DFT results

Crystal; Space group; Theory; Shear modulus μ [GPa]; Young's modulus [GPa]; experiment
BN; F4̄3m; r²SCAN+D4; 408; 912; shear modulus = 410 GPa (zincblende, ceramic, resonance ultrasound spectroscopy with micromechanics correction), Young's modulus = 860 GPa (cubic)
LaI2Cl; I4/m; r2SCAN; 11; 29; -